Calculated properties

crystal; symmetry; case; functional; remark; result; experimental value
PtNiAl3; -; (11-20) film, around 8 angstroms thick, outermost aluminum swapped out for cobalt; r²SCAN; -; vacuum work function 4.48 eV; -
cubic Zn3CdO4; Pm-3m; -; PBEsol; -; "density of states N(E) averaged over approximately EF ± 0.4 eV 0.071 states/eV per atom; Hill shear modulus 59.51 GPa; VRH Young's modulus 160.1 GPa; ω_max(Γ) of the simulation cell 528.2 1/cm; Poisson's ratio from the Hill-averaged bulk and shear moduli 0.345; longitudinal sound velocity vl (polycrystalline) 5.887 km s⁻¹"; -
ZrNi5; F-43m; neutral Zr vacancy, 24-atom cell, Zr-rich; PET-OMat-S (machine-learned potential); -; formation energy 5.44 eV; -
L21 MnNi2Si; -; -; PBE; -; net magnetic moment μ 0.95 μ_B/atom; -
ZnSnO3; C2/m; (001) surface, 6.0 Å film; HSE06@PBE; -; theoretical Eg^dir 3.394 eV; bulk ZnSnO3 (R-3): optical gap = 3.7 eV (at an unstated temperature, by optical absorption)
monoclinic WO3; P21/c; vanadium at the W position (site 1 of 2), 1 out of 8; PBEsol; doubtful: the cells may differ in a second way, such as a distortion that only some of them made, so their differences needn't come from the stated change; "a 7.648 angstrom; b lattice parameter 7.453 angstrom; lattice constant c 7.652 angstrom; ⟨d⟩ from the doped site to its 6 NNs 1.900 angstrom; lattice volume change on a per-atom basis -0.576 %"; -
orthorhombic Be3La2As2P2; Amm2; -; PET-MAD-S 1.6 (machine-learned potential); -; V/N 23.1 Å³/atom; -
trigonal RbLi2Au3; P-3m1; -; PBE; -; formation energy -0.38 eV atom⁻¹; -
cubic LiMg2Ga; Fm-3m; (110) facet, thickness t = 4.6 Å; LDA; -; "mean nearest-neighbour (NN) spacing 2.795 angstrom; height difference between the highest and lowest nuclei in the film 2.581 angstrom; shortest nearest-neighbor distance 2.762 angstrom"; -
cubic Ta6SnPb; Pm-3; Ta_Sn[0] defect, supercell size: 32 atoms; PW91; doubtful: the average over energy may be far from the value at the Fermi level itself, and can even change the other way; density of states N(E) averaged over approximately EF ± 0.4 eV 0.877 states/eV per atom; -
trigonal Sn2GeSe6; P-31m; -; PET-OMAD-S+D3(BJ) (machine-learned potential); -; "elastic stiffness coefficient c44 12.49 GPa; Poisson's ratio from the Hill-averaged bulk and shear moduli 0.328"; -
trigonal InGaAlP3; P3m1; Va_In[0] defect, 24-atom host supercell, chemical potentials taken from the elemental phases; PET-OMat-S (machine-learned potential); -; formation energy 3.82 eV; -